RbAgC2 (P4/mmm): theory against experiment

### Highest zone-center phonon (calculated without LO-TO splitting)
| source | value | notes |
|---|---|---|
| optB86b-vdW | 1969 cm⁻¹ | calculated |
| AM05 | 1974 cm⁻¹ | calculated |
| r2SCAN | 2012 cm⁻¹ | calculated |
| vdW-DF2 | 1960 cm⁻¹ | calculated |
| MACE-MPA-0 (machine-learned potential) | 1908 cm⁻¹ | calculated |
| HSE06 | 2050 cm⁻¹ | calculated |
| LDA | 1998 cm⁻¹ | calculated |
| r²SCAN+D3(BJ) | 2017 cm⁻¹ | calculated |
| PBEsol | 1978 cm⁻¹ | calculated |
| PBE0 | 2053 cm⁻¹ | calculated |
| experiment | 1961 cm⁻¹ | powder, Raman |